r²SCANh gives pyrochlore Lu2Ti2O7 [Fd-3m] a formation energy of -3.64 eV per atom. r²SCAN+U gives NiAl2SiO6 [R3] a shear modulus of 149.8 GPa and a Young's modulus of 375 GPa. r²SCAN+U gives lithium molybdenum oxide (Li4Mo5O10) [C2/m] a magnetic moment of 0.11 μB per atom. HSE06 with 35% exact exchange predicts that CaIrO3-type NaNiF3 (share: 35) has a band gap by HSE06 with 35% exact exchange of 7.86 eV. r²SCAN+U predicts that LiMnF3 [Pm-3m] has a largest atomic moment of 4.63 μB, a magnetisation of 0.00 T and a lead of parallel spins over the best other order of -5 meV per magnetic atom. r²SCAN+U gives potassium tungsten bromide (K2WBr6) [P2_1/c] a spin polarisation of a current along its best direction of 0.0 %, a largest altermagnetic splitting of 0.00 eV, a mean altermagnetic splitting of 0.000 eV and a lead of the best altermagnetic order over the best other of -2.0 meV per magnetic atom. r²SCAN gives CuScS2 [Pnma] a volume of 18.2 Å³ per atom. Experiment gives CuScS2 (P3m1) a volume of 18.40 Å³/atom (diffraction). r²SCAN+rVV10 predicts that NaLa2TaO6 [R3] has a density of 6.99 g/cm³, an energy above competing phases of 37 meV/atom and a cohesive energy of 6.87 eV/atom. r²SCAN predicts that Li2Mn5Ga3Al2 intermetallic [P4/mmm] has a largest atomic moment of 3.58 μB, a magnetisation of 0.00 T, a size of the spin polarisation at Fermi level of 0.0 % and a lead of parallel spins over the best other order of -51 meV per magnetic atom. r²SCAN gives FeBeB [Cmcm] a calculated band gap of 0.00 eV. r²SCAN predicts that CaGeIrO6 [P312] (remark: the magnetic order is undecided) has a largest atomic moment of 1.07 μB and a magnetisation of 0.00 T. r²SCAN gives BaNi2(AsO4)2 [R-3] a largest atomic moment of 1.66 μB, a magnetisation of 0.00 T and a lead of parallel spins over the best other order of -4.1 meV per magnetic atom. Experimentally, it has an ordered moment of 2 μB (for Ni, 4.2 K, neutron diffraction). r²SCAN gives LiGeIrO4 [Imma] a volume of 10.7 Å³ per atom. HSE predicts that cesium rubidium molybdenum oxide (CsRbMoO4) [Pnma] has a calculated band gap of 6.26 eV. HSE predicts that phoenicochroite (Pb2CrO5) has a calculated least direct gap of 3.01 eV. r²SCAN gives ZrNbSi [P4/nmm] (species: O2) an energy given off on taking up O2 of 10.63 eV per molecule and a mass that the first step takes up as O2 of 9.6 %. r²SCAN predicts that Zr2Pt3Zn intermetallic [P4/mmm] has a volume of 17.3 Å³ per atom. r²SCAN gives Li2SnS3 [C2/m] a volume of 18.3 Å³ per atom. Experimentally, Li2SnS3 (C2/c) has a volume of 18.06 Å³/atom (296 K, diffraction). GGA-PBE predicts that ErB2C2 [P4/mbm] has a volume of 10.0 Å³ per atom. Experimentally, it has a volume of 9.97 Å³/atom (diffraction). r²SCAN predicts that BeGaBS4 [I-4] has a formation energy of -0.81 eV per atom. r²SCAN+U predicts that bunsenite (NiO) has a lead of parallel spins over the best other order of -109.6 meV per magnetic atom. r²SCAN predicts that cesium thallium titanium oxide (CsTlTi2O5) [Cm] has an electronic permittivity by r2SCAN of 4.21. PBEsol ΔSCF, scaled to measurement gives LaLuO2F2 [P2/c] an energy of Ce³⁺'s lowest 4f-5d absorption of 3.79 eV and an energy of Ce³⁺'s 5d-4f emission of 3.62 eV. GGA-PBE gives potassium niobium oxide (K3NbO4) [I-43m] a magnetic moment of 0.00 μB per atom. the free ion's multiplets gives cerium nickel germanide (CeNi2Ge2) [I4/mmm] a free f ion's effective moment at 300 K of 2.6 μB. a study of an altermagnet's splitting in HSE06 (with r²SCAN+U's k-mesh correction) gives CrF4 [I41md] (remark: from a coarse k-mesh) a mean altermagnetic splitting in HSE06 of 0.025 eV. r²SCAN+rVV10 predicts that BaGa2GeSe6 [P1] (no spin) has a volume of 26.6 Å³ per atom. r²SCAN+D4 gives LiH2PO4 [C222] a volume of 9.4 Å³ per atom. When LiH2PO4 (Pna21) is measured, the volume is 10.29 Å³/atom (diffraction). r²SCAN gives cesium gold indium fluoride (Cs2AuInF6) [Fm-3m] a formation energy of -2.44 eV per atom. HSE gives lithium aluminum oxide (LiAlO2) [Pna2_1] a calculated least direct gap of 7.16 eV. r²SCAN predicts that lutetium copper sulfide (LuCu5S4) [P2/m] has a density of 6.24 g/cm³, an energy above competing phases of 37 meV/atom and a cohesive energy of 4.28 eV/atom. Experiment gives LuCu5S4 (hexagonal Cu5RTe4 type) a density of 5.6 g/cm³ (X-ray density). r²SCAN+U gives Li5Fe2Si2O9 [P-1] a density of 3.93 g/cm³.